With PBE, we obtain for K2MnPI (Ima2) (+1% biaxial strain in the (100) plane) (remark: not the ground state) a magnetization M of 1.00 μB/atom.
With PBEsol, we obtain for InBi (Pmmn) (under biaxial strain of -1% in the (001) plane) a DOS at EF of 0.440 states/eV per atom, a strain-induced change in total energy of 1.863 meV per atom and a mean in-plane stress σ∥ (positive = tensile) of -0.977 GPa.
With PBE, we obtain for Cr₂SeTe (P6̄m2) a magnetization M of 1.96 μB/atom.
Calculations on wurtzite ZnTe (P63mc) with PBE+D3(BJ) yield a theoretical band gap Eg of 1.32 eV. Measurements on ZnTe (P63mc) find a band gap of 2.3 eV (nanostructure, micro-photoluminescence of single nanowires at room temperature).